Computed values

crystal	symmetry	case	expt.	theory	result
Fe3Co2Ir3	R-3m	(01-12) surface	-	DFT-r2SCAN	E_surf 2.6 J m⁻²
ordered CdSnSb1.5P0.5	C2	-	-	DFT-HSE06	calculated electronic band gap 0.3 eV
GaSiSe	R-3m	-	-	r²SCAN+D4	compression modulus 39 GPa
SiB4O8	Pba2	-	-	DFT-r2SCAN	heat of formation -2.6 eV atom⁻¹
Li3CuS8	P21/c	wavelength: 633, thickness: 10	-	DFT-r2SCAN	color coordinate a* 30; CIE b* -6; CIELAB chroma 30; integrated solar absorptance A_sol of an optically flat surface 59 %; daylight transmittance at a film thickness of 10 nm 88 %; width of the spectral range with hyperbolic behavior 0.00 eV
CaCo2O4	Pmmn	temperature: 300	-	Boltzmann equation in PET-MAD, on a structure that the potential relaxed and DFT didn't	ratio of coherences' conductivity κC to total lattice thermal conductivity at 300 K (Boltzmann equation, machine-learned force field) 1.73 %; 4-phonon scattering normalised by total scattering for heat-transporting modes at 300 K (phonon Boltzmann equation, MLFF) 3.2 %; Λ50 at 300 K (phonon BTE, MLIP) 61.9 nm; κ_lat (a axis, 300 K, MLIP-BTE) 28.69 W/(m K); b-axis lattice thermal conductivity at 300 K (machine-learned interatomic potential, phonon BTE) 12.72 W/(m K); c-axis lattice thermal conductivity at 300 K from the Boltzmann transport equation with a machine-learned potential 34.02 W/(m K)
W2FeB2	P4/mbm	-	-	DFT-r2SCAN	shear modulus G 199 GPa; E 495 GPa
alpha-BeH2	Ibam	-	volume = 8.09 Å³/atom (diffraction)	DFT-HSE06	atomic volume 8 Å³ per atom
K13Sr6O6	P4/mmm	-	-	DFT-r2SCAN	TD-DFT reflectivity R at λ = 58.4 nm 0.90 %; TD-DFT reflectivity R at λ = 30.4 nm 0.32 %; inverse absorption coefficient α⁻¹ at 58.4 nm from time-dependent density functional theory 28.6 nm; inverse absorption coefficient α⁻¹ at 30.4 nm from time-dependent density functional theory 55.3 nm
GeS2	C2/c	carriers: holes	-	HSE06 with spin-orbit coupling where it matters, at 300 K	m*_DOS,h (HSE06) 3.05 m₀
HfTaZnGa4Ge	P2	spin-orbit: if heavy	-	the Boltzmann equation for a metal (r²SCAN, scaled by Ziman's formula, with PBEsol's spin-orbit correction)	r2SCAN Ziman electron-phonon resistivity at 77 K, SOC-corrected where applicable 2.88 μΩ cm
LiZnAlSb2	P-4m2	-	-	DFT-HSE06	calculated Eg (direct) 1.24 eV; calculated density 4.66 g/cc; energy relative to the most stable decomposition products 52 meV/atom